With r2SCAN, we obtain for WNbMo2 in Fm-3m (on the lattice of TaNbMo2) (remark: doubtful) an electron-phonon mass enhancement parameter λ of 0.281.
With PET-MAD-S 1.6 (machine-learned potential), we obtain for Na3OCl in Pm-3m (+1% (001) biaxial strain) a mean atomic volume of 18.0 Å^3/atom. Experiment gives unstrained Na3OCl (Pm-3m) a volume of 18.18 Å³/atom (diffraction).